Calculated properties

Calculations on ordered Si1.5Ge0.5C (space group No. 156) (at 5 GPa) with DFT-PBEsol yield a density of states within about 0.4 eV of the Fermi level of 0.166 states/eV per atom.

With r²SCAN+D3(BJ), we obtain for TaMo3S8 (tantalum molybdenum sulfide) (space group No. 44) ((010) plane strained biaxially by -0.75%) a density of states within about 0.4 eV of the Fermi level of 0.251 states/eV per atom, an energy relative to the unstrained cell of 2.003 meV/atom and a mean in-plane stress, positive in tension of -2.164 GPa.

Calculations on Fe3Mn6GeSi2 (space group No. 164) (-2.25% (0001) biaxial strain, out-of-plane dimension fixed) with DFT-PBEsol yield a density of states within about 0.4 eV of the Fermi level of 0.935 states/eV per atom, a spin polarisation near the Fermi level of 6.87 %, a largest spin moment on one atom of 1.946 μB and a mean in-plane stress, positive in tension of -16.16 GPa.

Calculations on NbW2MoSe8 (niobium tungsten molybdenum selenide) (space group No. 25) ([001] axis strained uniaxially by -2%) with DFT (LDA) (remark: doubtful: the average over energy may be far from the value at the Fermi level itself, and can even change the other way) yield a density of states within about 0.4 eV of the Fermi level of 0.276 states/eV per atom.

Calculations on klockmannite CuSe (uniaxial ε_[0001] = +2%, ε_⊥ = 0) with PBE+D4 yield a density of states within about 0.4 eV of the Fermi level of 0.333 states/eV per atom.

With SCAN, we obtain for Hf5CrN6 (hafnium chromium nitride) (space group No. 123) (fixed Hf5TiN6 cell) a density of states within about 0.4 eV of the Fermi level of 0.309 states/eV per atom, a spin polarisation near the Fermi level of 8.72 % and a largest spin moment on one atom of 2.893 μB.

With DFT-PBE, we obtain for ordered W0.5Mo0.5Zn6 (space group No. 166) (-4.5% (0001) biaxial strain, out-of-plane dimension fixed) (remark: doubtful) a density of states within about 0.4 eV of the Fermi level of 0.360 states/eV per atom and a spin polarisation near the Fermi level of -9.68 %.

With PBE+rVV10L, we obtain for TiTaC2 (space group P2/m) a density of states within about 0.4 eV of the Fermi level of 0.294 states/eV per atom.

Calculations on YLuRu6C4 (yttrium lutetium ruthenium carbide) (space group No. 191) ((0001) plane strained biaxially by +2.25%) with DFT-PBE yield a density of states within about 0.4 eV of the Fermi level of 0.491 states/eV per atom, an energy relative to the unstrained cell of 17.44 meV/atom and a mean in-plane stress, positive in tension of 9.769 GPa.

With DFT-PBE, we obtain for W2MoS9 (space group Cmmm) (at 3 GPa) a density of states within about 0.4 eV of the Fermi level of 0.627 states/eV per atom.

With optB88-vdW, we obtain for YCo4B (space group P6/mmm) a density of states within about 0.4 eV of the Fermi level of 1.178 states/eV per atom, a spin polarisation near the Fermi level of -47.42 % and a largest spin moment on one atom of 1.513 μB. As measured, it has an ordered moment of 0.6 μB (powder, for Co, neutron diffraction).

Calculations on HfWTi2O8 (hafnium tungsten titanium oxide) (space group No. 25) ((001) plane strained biaxially by -1.5%) with DFT-PBEsol yield a density of states within about 0.4 eV of the Fermi level of 0.135 states/eV per atom, an energy relative to the unstrained cell of 4.289 meV/atom and a mean in-plane stress, positive in tension of -2.670 GPa.

Calculations on W3MoS2Te6 (space group Pm) with rev-vdW-DF2 yield a density of states within about 0.4 eV of the Fermi level of 0.312 states/eV per atom.

Calculations on ordered Hf0.5Zr0.5TiN (space group No. 4) ((010) plane strained biaxially by -3.6%) with DFT-r2SCAN yield a density of states within about 0.4 eV of the Fermi level of 0.483 states/eV per atom.

With DFT-r2SCAN, we obtain for Si2CGe (space group No. 6) ((001) plane strained biaxially by -0.75%) a density of states within about 0.4 eV of the Fermi level of 0.110 states/eV per atom.

With PBE+D3(BJ), we obtain for WTi3S3Se5 (space group No. 6) a density of states within about 0.4 eV of the Fermi level of 0.517 states/eV per atom.

Calculations on ordered Ta0.5Nb0.5S2 (space group No. 164) (uniaxial ε_[1-100] = +2.4%, ε_⊥ = 0) with optB88-vdW yield a density of states within about 0.4 eV of the Fermi level of 0.499 states/eV per atom.

With DFT-r2SCAN, we obtain for GaAl5N3As3 (space group No. 156) a density of states within about 0.4 eV of the Fermi level of 0.077 states/eV per atom.

With DFT-PBEsol, we obtain for antiperovskite Mn3GaC (space group No. 221) (NSP calculation) a density of states within about 0.4 eV of the Fermi level of 1.536 states/eV per atom and an energy relative to the ferromagnetic start of 135.4 meV per Mn atom.

Calculations on Si (space group No. 166) (at 10 GPa) with DFT-PBE yield a density of states within about 0.4 eV of the Fermi level of 0.414 states/eV per atom and an enthalpy relative to the Pm-3m structure of 9.84 meV/atom.

Calculations on RuCo2NiSi8 (space group Cm) (+2% uniaxial strain along [001], other dimensions held) with DFT-PBEsol yield a density of states within about 0.4 eV of the Fermi level of 0.362 states/eV per atom, an energy relative to the unstrained cell of 4.205 meV/atom and a uniaxial stress, positive in tension of 5.093 GPa.

Calculations on Eu3In2O5F2 (space group No. 139) with DFT-r2SCAN (remark: doubtful) yield a density of states within about 0.4 eV of the Fermi level of 0.214 states/eV per atom and a spin polarisation near the Fermi level of 86.88 %.

With DFT-PBEsol, we obtain for MgMn6Sn6 (space group P6/mmm) (-1% biaxial strain in the (0001) plane) a density of states within about 0.4 eV of the Fermi level of 0.609 states/eV per atom, a spin polarisation near the Fermi level of -27.42 %, a largest spin moment on one atom of 2.276 μB, an energy relative to the unstrained cell of 3.150 meV/atom and a mean in-plane stress, positive in tension of -2.856 GPa. Measurements on unstrained MgMn6Sn6 (P6/mmm) find an ordered moment of 2.32 μB (powder, for Mn, 2 K, neutron diffraction).

With DFT-r2SCAN, we obtain for the Cu-Al compound CuAl5 (space group No. 164) ([0001] axis strained uniaxially by -4.5%) (remark: doubtful) a density of states within about 0.4 eV of the Fermi level of 0.317 states/eV per atom and an energy relative to the unstrained cell of 8.227 meV/atom.